chromium disilicide (CrSi₂) (I4/mmm) by PBEsol => density of states N(E) averaged over approximately EF ± 0.2 eV 0.104 states/eV per atom
MgIn2Cl4 (C2/m) by r²SCAN+rVV10 => lowest Γ-point phonon frequency excluding acoustic modes (imaginary reported as negative) 30.18 cm-1
gold palladium antimonide (AuPdSb) (P2₁3) by OFR2 => average volume per atom 20 Å³/atom
BSi₂Bi (I-42d) by PET-OMAD-S (machine-learned potential) => shear modulus (VRH average) 47.30 GPa, modulus of elasticity (Hill average) 120.2 GPa, elastic tensor component C11 138.6 GPa, elastic tensor component C12 58.62 GPa, elastic tensor component C13 66.95 GPa, elastic tensor component C33 122.0 GPa
zirconium oxide (Zr₂O) (Pnnm) by SCAN+rVV10 => density of states N(E) averaged over approximately EF ± 0.2 eV 0.416 states/eV per atom
yttrium fluorosulfide (YSF) (Pnma), -2% biaxial strain in the (001) plane by PET-MAD-S 1.6 (machine-learned potential) => E(ε) − E(0) 6.154 meV per atom, average in-plane stress (σxx + σyy)/2 (tensile > 0) -2.504 GPa
HfAuAgZn intermetallic (F-43m) by HSE06 => elastic tensor component C44 61.11 GPa, isotropic Poisson ratio (VRH) 0.397
Li₂AgAsS₄ (I-42m) by PBEsol => lowest Γ-point phonon frequency excluding acoustic modes (imaginary reported as negative) 48.42 cm-1, average electronic part of the relative permittivity 6.568, long-wavelength index of refraction (isotropic average) 2.563
SrCd2N2 (P-3m1) by PET-OMAD-S (machine-learned potential) => average volume per atom 16 Å³/atom
Ba₂ScAsS₂O₄ (I4/mmm) by r2SCAN => ΔEf -2.1 eV/atom
Ta₂W intermetallic (C2/m) by PET-OMat-S (machine-learned potential) => lowest Γ-point phonon frequency excluding acoustic modes (imaginary reported as negative) 106.7 cm-1
BeZn₃Hg₂S₅Se (Cm) by HSE06 => lowest Γ-point phonon frequency excluding acoustic modes (imaginary reported as negative) 24.46 cm-1
Sr₂ZnTe₂F₂ (P-4m2), +2.4% biaxial strain in the (100) plane by r2SCAN => E(ε) − E(0) 8.581 meV per atom, average in-plane stress (σxx + σyy)/2 (tensile > 0) 2.307 GPa
Rh₂ZnIn intermetallic (P4/mmm), on the lattice of Rh2ZnAl by HSE06 (remark: without LO-TO splitting) => top zone-centre optical mode 262 cm-1
potassium silver indium chloride (KAg₂InCl₆) (R-3) by HSE06 => computed electronic band gap 3.9 eV
IrGa intermetallic (P6₃/mmc) by PET-OMAD-S (machine-learned potential) => average volume per atom 16 Å³/atom; vs expt.: IrGa (Pm-3m): volume = 13.55 Å³/atom (diffraction)
titanium germanide (TiGe) (Cmcm) by TM => average volume per atom 16 Å³/atom
AgCd2GaSe4 (I-42m) by HSE06 => computed Eg^dir 1.429 eV; vs expt.: AgCd2GaSe4 (Pmn21): band gap = 1.7 eV (293 K, optical absorption edge)
cesium tantalum bismuth oxide (Cs₃Ta₂BiO₉) (P-3m1) by r2SCAN => average electron effective mass 0.42 m_e
yttrium manganese silicide (YMnSi) (P4/nmm) by SevenNet-l3i5 (machine-learned potential) => lowest Γ-point phonon frequency excluding acoustic modes (imaginary reported as negative) 126.2 cm-1
Pt3Al (Pm-3m), -3.6% biaxial strain in the (001) plane, other dimensions held by r2SCAN (remark: without LO-TO splitting) => top zone-centre optical mode 268 cm-1
AgTi₅ intermetallic (P-6m2) by r2SCAN => density 5.565 g/cm^3, mean distance to the closest neighbouring atom 2.832 Å, lattice parameter along the a axis 2.923 Å, c 14.01 Å, avg. NN distance at the Ag site (12 neighbors) 2.935 Å
Ir₆Zn₃Al₂Ga intermetallic (Immm), +2.4% shear strain between [001] and [010] by SevenNet-l3i5 (machine-learned potential) (remark: without LO-TO splitting) => top zone-centre optical mode 322 cm-1
MgAuZn2Se4 (I-42m), +1.2% biaxial strain in the (001) plane by r2SCAN => strain perpendicular to the (001) plane -1.545 %
SrCa2S3 (P-3m1) by PBEsol => θD from elastic constants 407.5 K
TaNb intermetallic (Fd-3m) by MACE-MPA-0 (machine-learned potential) => ΔEf 0.0 eV/atom
LaY₅Al₄ intermetallic (P4/mmm) by PBEsol => lowest Γ-point phonon frequency excluding acoustic modes (imaginary reported as negative) 56.33 cm-1
C₆N₆O₃ (P6₃/m), at 1 GPa by MACE-MPA-0+D3(BJ) (machine-learned potential) (remark: doubtful: it relaxed to a cell whose proportions differ from the given one's by over 8%) => average volume per atom 13 Å³/atom
zirconium tungsten platinum sulfide (ZrWPtS₆) (P3m1) by mTASK => computed electronic band gap 0.0 eV
barium gold arsenide (Ba₂AuAs) (R-3m) by PBEsol+SOC => computed Eg^dir 0.496 eV
Cu3Te (Pm-3m) by PBEsol => density 9.062 g/cm^3, mean distance to the closest neighbouring atom 2.742 Å, lattice parameter along the a axis 3.878 Å, avg. NN distance at the Cu site (12 neighbors) 2.742 Å
Te₄As₃PI₄ (P3m1), +2.4% uniaxial strain along [1-100] by rVV10 => E(ε) − E(0) 2.727 meV per atom, uniaxial stress σ (positive in tension) 1.124 GPa